B2 RuSc | SevenNet-l3i5 (machine-learned potential) | volume 17 Å³ per atom; vs experiment: volume = 16.43 Å³/atom (diffraction)
Hg$_6$SSe$_5$ (P3m1) | LDA | volume 27 Å³ per atom
ordered Ta$_{0.75}$Nb$_{0.25}$C (Cmmm), -3% [001] uniaxial strain | PBE | volume 11 Å³ per atom
WMoTe4 (P-6m2) | rVV10 | volume 27 Å³ per atom
As$_3$I$_3$ScV (Pm), biaxially strained by +2.4% in the (001) plane | PBE+D3(BJ) | volume 28 Å³ per atom
β-copper(I) tetraiodomercurate(II), biaxially strained by +1.2% in the (100) plane | GFN1-xTB (tight binding) | volume 34 Å³ per atom; vs experiment: unstrained Cu2HgI4 (I-42m): volume = 32.45 Å³/atom (diffraction)
CdHgTe2 (P-4m2), +2% uniaxial strain along [100] | Stillinger-Weber (force field) | volume 34 Å³ per atom
BaPPd$_2$Sb (P4mm), biaxially strained by +1% in the (001) plane | PBE | volume 24 Å³ per atom
NaNbO3 (R3m), -1.5% biaxial strain in the (0001) plane | r2SCAN | volume 12 Å³ per atom; vs experiment: unstrained NaNbO3 (Pbcm): volume = 11.89 Å³/atom (diffraction)
Si2SSe3 (C2) | PBE | volume 26 Å³ per atom
Ga3AlAs4 (Pm) | PET-OMat-S (machine-learned potential) | volume 24 Å³ per atom
In4AlAs2Sb3 (Cm) | PBE+D3(BJ) | volume 31 Å³ per atom
Al$_2$Li$_3$Sb$_2$ (C2/m) | SevenNet-0 (machine-learned potential) (remark: doubtful: it relaxed to a cell whose proportions differ from the given one's by over 8%) | volume 22 Å³ per atom
Ba$_2$InSbSe$_5$ (Cmc2$_1$), biaxially strained by +1.5% in the (001) plane | LDA | volume 29 Å³ per atom; vs experiment: unstrained Ba2InSbSe5 (Cmc21): volume = 29.56 Å³/atom (153 K, diffraction)
Ca3SiO (Imma), -2% biaxial strain in the (001) plane | PET-OMAD-S (machine-learned potential) | volume 20 Å³ per atom; vs experiment: unstrained Ca3SiO (Pnma): volume = 20.98 Å³/atom (diffraction)
alarsite (aluminum arsenate) | PBEsol | volume 14 Å³ per atom; vs experiment: volume = 13.68 Å³/atom (diffraction)